Calculated properties

formula & symmetry & case & functional & remark & result & expt. \\
\hline
Sn$_{2}$Sb$_{2}$Se$_{5}$ & #164 & (0001) facet & DFT (r2SCAN) & - & surface energy per unit area 0.0 J m⁻² & - \\
RbYTe$_{2}$ & #194 & - & r²SCAN+rVV10 & - & formation energy from the elements -1.7 eV/atom & - \\
WC-type MoN & P-6m2 & - & r²SCAN, Reuss's bound at 300 K & - & B$_{R}$ (300 K, r2SCAN) 352.5 GPa & MoN (hexagonal delta, P63mc): bulk modulus 335 GPa (powder, synchrotron XRD in diamond-anvil cell) \\
YO & #166 & - & r²SCAN+rVV10 & - & magnetic moment 0.0 Bohr magnetons per atom & - \\
SrCu3Sn4O12 & Im-3 & - & r²SCAN, with a whole hole & - & X-ray absorption cross section at the first maximum of the oxygen K edge in the full-core-hole approximation 0.261 Mb; energy of the first absorption maximum at the oxygen K edge in the full-core-hole (FCH) approximation 530.12 eV; position of the first maximum in the first derivative of the full-core-hole O K-edge XAS spectrum 529.7 eV; O K-edge XANES main peak position with a full core hole 535.3 eV & - \\
(C$_{4}$H$_{4}$N$_{2}$)(C$_{2}$I$_{2}$) & #2 & - & the static χ⁽²⁾, static, by perturbation theory & - & maximum static SHG coefficient for parallel polarizations 0.00 pm/V; static powder d$_{eff}$ 0.00 pm/V & - \\
CaAg2GeS4 & P-42m & temperature: 600, carriers: electrons, doping: 19 & r²SCAN's bands with HSE06's correction to the gap (with spin-orbit coupling) & - & theoretical band gap with SOC 1.89 eV & - \\
CdAsP & #24 & - & r²SCAN+rVV10 & - & r2SCAN phonon thermal conductivity in the a direction at 300 K from Boltzmann transport theory 6.13 W m⁻¹ K⁻¹; κ$_{ph}$(300 K) parallel to b from the Peierls–Boltzmann equation at the r²SCAN level 3.47 W m⁻¹ K⁻¹; κ$_{ph}$ ∥ c (300 K, BTE, r2SCAN) 4.19 W m⁻¹ K⁻¹; thermal-conductivity-weighted median phonon mean free path at 300 K from r2SCAN BTE calculations 82.8 nm; isotopically pure average lattice thermal conductivity at 300 K (r2SCAN, BTE) 4.64 W m⁻¹ K⁻¹; fractional four-phonon contribution to the inverse lifetime of heat-carrying phonons at 300 K from Boltzmann transport theory at the r2SCAN level 9.0 % & - \\
Zn$_{2}$AsI & #122 & - & DFT (r2SCAN) & - & shear modulus G 18 GPa; Young modulus 48 GPa & - \\
In$_{2}$SnSe$_{4}$ & #12 & - & HSE06 with spin-orbit coupling & - & signed inversion gap at the HSE06 level (positive if normal, negative if inverted) 0.77 eV; energy gap E$_{g}$ from HSE06 with spin-orbit interaction 0.14 eV; HSE06 topologically non-trivial gap 0.00 eV & - \\
Mn$_{3}$WO$_{6}$ & #148 & - & Boltzmann equation in r²SCAN & without scattering by spins & lattice thermal conductivity anisotropy ratio κ$_{max}$/κ$_{min}$ at 300 K (BTE, r2SCAN) 1.24; minimum over directions of the lattice thermal conductivity κ$_{l}$ at 300 K from r2SCAN Boltzmann transport 1.62 W m⁻¹ K⁻¹; mean κ$_{lat}$ at T = 300 K obtained by solving the phonon Boltzmann equation with r2SCAN force constants 1.88 W m⁻¹ K⁻¹ & - \\
Ge$_{3}$Sb$_{2}$O$_{9}$ & #176 & - & HSE06+D3 & - & theoretical energy band gap 4.5 eV & - \\